BGaN3Sc (P3m1, No. 156), at the lattice parameters of GaAlBN3 / PBEsol0 / theoretical smallest direct gap: 4.921 eV
Ruddlesden-Popper Sr2ZrO4 (I4/mmm) / DFT (PBE) / theoretical smallest direct gap: 3.360 eV
Bi4GeSnTe8, sheet / DFT-LDA / theoretical smallest direct gap: 0.961 eV
MgO2Zn (P4/mmm, No. 123), [110] axis strained uniaxially by +3% / HSE06@PBE / theoretical smallest direct gap: 4.364 eV [measured: MgO2Zn (alloy, P63mc): band gap 4.5 eV (film)]
Ta2S5 (Pmmn) / RPBE / theoretical smallest direct gap: 1.148 eV
GeAs2S2Te2 (R3m) / rev-vdW-DF2 (remark: doubtful: the gap is so narrow that the bands may be crossed or inverted) / theoretical smallest direct gap: 0.097 eV
CaO6SrZr2 (P4/mmm, No. 123), at p = 15 GPa / optB88-vdW / theoretical smallest direct gap: 3.638 eV
rock-salt HRb (Fm-3m, No. 225), biaxial ε∥ = +1.5%, (001) plane / GW (G0W0 from PBE) / theoretical smallest direct gap: 5.131 eV [measured: unstrained HRb (Fm-3m): optical gap 4.91 eV (at an unstated temperature, by optical transmission)]
AlGaO6Sc2 (Cm, No. 8), biaxial ε∥ = +1.2%, (010) plane / DFT (PBE) / theoretical smallest direct gap: 2.706 eV
α-Ga2O3 (R-3c, No. 167) / DFT (PBEsol) / theoretical smallest direct gap: 2.395 eV [measured: smallest direct gap 5.3 eV (α (corundum))]
LaSi2TaO8 (I-4m2) / r2SCAN meta-GGA / theoretical smallest direct gap: 3.602 eV
As4Se3S3, sheet / r2SCAN meta-GGA / theoretical smallest direct gap: 2.430 eV
AlFPbS2 (P4/mmm, No. 123) / GW (G0W0 from PBE) / theoretical smallest direct gap: 1.444 eV
InTe (C2/m, No. 12) / PBE0 (remark: doubtful: the step to a band edge, which was taken from another method's bands, may not hold here) / theoretical smallest direct gap: 1.209 eV [measured: InTe (I4/mcm): band gap 0.22 eV (polycrystal, optical absorption)]
PbSe, sheet, isotropic in-plane strain of +2.4% / HSEsol / theoretical smallest direct gap: 1.901 eV
tetragonal HfO2 / SCAN / theoretical smallest direct gap: 5.362 eV [measured: HfO2 (phase not stated): smallest direct gap 5.9 eV]
cotunnite (PbCl2) (Pnma), +3.6% biaxial strain in the (010) plane / DFT (PBE) / theoretical smallest direct gap: 3.814 eV [measured: PbCl2 (Pnma): band gap 4.86 eV (probably a direct gap, at an unstated temperature, from optical spectra, on microcrystals embedded in NaCl)]
Sb2Se2Te, sheet, isotropic in-plane strain of -3% / GLLB-SC / theoretical smallest direct gap: 1.701 eV
GaInS2 (P-6m2, No. 187), at the lattice parameters of InGaSe2 / PBE+D3(BJ) / theoretical smallest direct gap: 0.541 eV
STeZn2 (P3m1, No. 156), -2.25% biaxial (11-20) strain at constant perpendicular cell length / HSE06@PBE / theoretical smallest direct gap: 1.108 eV
AlB7N8 (Imm2) / r2SCAN+D4 / theoretical smallest direct gap: 3.406 eV
O3RuTi (R3c, No. 161) / DFT (PBE) / theoretical smallest direct gap: 0.435 eV
Pb2CdI6 (P3m1) / HSE06@PBE / theoretical smallest direct gap: 2.797 eV
Cd3HgS3Se (P3m1, No. 156) / PBE0@PBE / theoretical smallest direct gap: 1.938 eV
AlGa3N4 (P3m1, No. 156) / GW (G0W0 from PBEsol) / theoretical smallest direct gap: 3.817 eV [measured: AlGa3N4 (alloy, P63mc): band gap 3.95 eV (film, 106 nm, 300 K, spectroscopic ellipsometry)]
S8Sn3Ti, sheet / r2SCAN meta-GGA / theoretical smallest direct gap: 1.278 eV
Al3GaN4 (Pm-3m), at 3 GPa / r2SCAN+D3(BJ) / theoretical smallest direct gap: 2.672 eV [measured: Al0.75Ga0.25N (alloy, wurtzite, P63mc): band gap 5.25 eV (film, 300 K, deep-UV photoluminescence)]
BrSe (Aea2, No. 41), at p = 6 GPa / rev-vdW-DF2 / theoretical smallest direct gap: 1.135 eV
Mg2N4SiSn (C2, No. 5), biaxial ε∥ = +1.2%, (001) plane / r2SCAN meta-GGA / theoretical smallest direct gap: 2.683 eV
IIn, sheet / HSE06@PBE / theoretical smallest direct gap: 2.719 eV
cubic BaZrO3 (Pm-3m) / HSE06 hybrid DFT / theoretical smallest direct gap: 4.835 eV [measured: smallest direct gap 4.89 eV (cubic perovskite, UV-visible transmittance)]
AlPN2 (C2/m) / HSE06@PBE / theoretical smallest direct gap: 2.688 eV